First-principles data

Compound & Space group & Case & Functional & Remark & Highest optical phonon frequency at Γ [1/cm] & observed \\
\hline
AlLiS2 & P3m1, no. 156 & +3% biaxial strain in the (0001) plane & WC & without LO-TO splitting & 546 & - \\
ScInN2 & R-3m & -3.6% biaxial strain in the (0001) plane & optB88-vdW & without LO-TO splitting & 615 & - \\
In6Ag4K & P-6m2, no. 187 & - & PET-OMAD-S (machine-learned potential) & without LO-TO splitting & 150 & - \\
Ag2YP2 & I4/mmm, no. 139 & on the lattice of YNi2P2 & PET-OMat-S (machine-learned potential) & without LO-TO splitting & 743 & - \\
ordered Ge0.25Si0.75 & R3m, no. 160 & - & SevenNet-0 (machine-learned potential) & without LO-TO splitting & 394 & Ge0.25Si0.75 (diamond-type random alloy, Fd-3m): highest zone-centre phonon 502 cm⁻¹ (film, 300 K, Raman scattering) \\
ordered BaTe0.75Se0.25 & Pm-3m, no. 221 & - & DFT (PBEsol) & without LO-TO splitting & 113 & - \\
ordered ZnS0.5Te0.5 & P-4m2, no. 115 & -2% biaxial strain in the (001) plane & DFT (PBE) & without LO-TO splitting & 260 & - \\
MnI2 & - & two-dimensional crystal & LDA+U & without LO-TO splitting & 206 & - \\
ordered AlAs0.5Sb0.5 & R3m, no. 160 & +0.75% biaxial strain in the (0001) plane & DFT (PBE) & without LO-TO splitting & 343 & - \\
InGaSe2 & R3m & -2.4% biaxial strain in the (0001) plane & DFT (LDA) & without LO-TO splitting & 281 & - \\
BiAlSc2O6 & R3, no. 146 & - & MACE-MPA-0 (machine-learned potential) & without LO-TO splitting & 623 & - \\
ordered BaZr0.5Ti0.5O3 & Fm-3m, no. 225 & +1.5% uniaxial strain along [110] & DFT (PBEsol) & without LO-TO splitting & 770 & - \\
HfTeF2 & P4/mmm, no. 123 & +1% biaxial strain in the (001) plane & PET-MAD-S 1.6 (machine-learned potential) & without LO-TO splitting & 353 & - \\
ordered Sn0.125Si0.375Ge0.5 & P-4m2, no. 115 & -1.6% uniaxial strain along [001] & DFT (PBE) & without LO-TO splitting & 381 & - \\
ordered Sn0.25Ge0.75 & P-4m2, no. 115 & +2% biaxial strain in the (100) plane, other dimensions held & DFT (PBE) & without LO-TO splitting & 230 & - \\
SSeI4 & Cmmm, no. 65 & at 2 GPa & rev-vdW-DF2 & without LO-TO splitting & 275 & - \\